{"formula": "Rb₃ReO₄", "sg": "Imm2", "case": "under uniaxial strain of -1.2% in the [001] direction", "xc": "r²SCAN", "volume per atom [Å³ per atom]": 21.8}
{"formula": "SnCl₂F", "sg": "I4/mmm", "case": "at 6 GPa", "xc": "r²SCAN", "volume per atom [Å³ per atom]": 26.3}
{"formula": "Au₄B", "sg": "R3̄m", "xc": "PET-OMAD-S (machine-learned potential)", "volume per atom [Å³ per atom]": 15.7}
{"formula": "In₈Ge₃", "sg": "C2/m", "xc": "GGA-PBEsol", "volume per atom [Å³ per atom]": 23.6}
{"formula": "Sr₃Fe₂O₄Br₂", "sg": "I4/mmm", "xc": "r²SCAN", "volume per atom [Å³ per atom]": 17.7}
{"formula": "SnGe₃S₂TeSe", "sg": "Cm", "xc": "GGA-PBEsol", "volume per atom [Å³ per atom]": 22.7}
{"formula": "HfTi₂Pd₄Sb₄", "sg": "Ama2", "xc": "r²SCAN", "volume per atom [Å³ per atom]": 21.6}
{"formula": "Ge₃Si₂C", "sg": "Cm", "case": "at 12 GPa", "xc": "GGA-PBEsol", "volume per atom [Å³ per atom]": 16.0}
{"formula": "Ti₃Ru₂Cu", "sg": "P4/mmm", "case": "under uniaxial strain of +0.8% in the [001] direction", "xc": "PET-MAD-S 1.6 (machine-learned potential)", "volume per atom [Å³ per atom]": 14.6}
{"formula": "Au₇Ni₂", "sg": "P3̄1m", "case": "under uniaxial strain of -1.5% in the [11̄00] direction", "xc": "EAM (force field)", "volume per atom [Å³ per atom]": 15.8}
{"formula": "ordered Mg₀.₅Zn₀.₅O", "sg": "I4₁/amd", "xc": "GGA-PBEsol", "volume per atom [Å³ per atom]": 9.5}
{"formula": "MgLi₂SiS₄", "sg": "I4̄2m", "xc": "GGA-PBEsol", "volume per atom [Å³ per atom]": 19.7}
{"formula": "Ga₂GeN", "sg": "P6₃/mmc", "case": "at 6 GPa", "xc": "BEEF-vdW", "volume per atom [Å³ per atom]": 13.9}
{"formula": "TeSe₃O", "sg": "P1", "case": "under biaxial strain of +3% in the (001) plane", "xc": "GGA-PBEsol", "volume per atom [Å³ per atom]": 25.0}
{"formula": "Bi2PbO5", "sg": "Cmc21", "xc": "GGA-PBEsol", "volume per atom [Å³ per atom]": 15.2}
{"formula": "Ti3MoPd2", "sg": "P-3m1", "case": "at 16 GPa", "xc": "PET-OMat-S (machine-learned potential)", "volume per atom [Å³ per atom]": 14.5}
{"formula": "Hf3B2N", "sg": "P-3m1", "xc": "PET-OMat-S (machine-learned potential)", "volume per atom [Å³ per atom]": 13.2}
{"formula": "Fe7Pd", "sg": "I4/mmm", "xc": "EAM (force field)", "volume per atom [Å³ per atom]": 12.0}
{"formula": "InGeTe₂", "sg": "P4/mmm", "xc": "r²SCAN", "volume per atom [Å³ per atom]": 28.4}
{"formula": "Au6In2Sn", "sg": "C2/m", "xc": "HSE06", "volume per atom [Å³ per atom]": 19.8}
{"formula": "ordered Ta₀.₆Nb₀.₄C", "sg": "Immm", "case": "under biaxial strain of +1.5% in the (010) plane", "xc": "PET-OMat-S (machine-learned potential)", "volume per atom [Å³ per atom]": 11.6}
{"formula": "CdZn₄SSe₄", "sg": "I4̄m2", "xc": "Stillinger-Weber (force field)", "volume per atom [Å³ per atom]": 23.1}
{"formula": "BaSe", "sg": "P6₃/mmc", "xc": "PET-OMAD-S (machine-learned potential)", "volume per atom [Å³ per atom]": 34.9, "measured": "BaSe (Fm-3m): volume = 35.94 Å³/atom (diffraction)"}
{"formula": "CS₁₄", "sg": "R3̄m", "case": "at 0.5 GPa", "xc": "rVV10", "volume per atom [Å³ per atom]": 24.6, "measured": "CS14 (R-3m) at ambient pressure: volume = 25.30 Å³/atom (diffraction)"}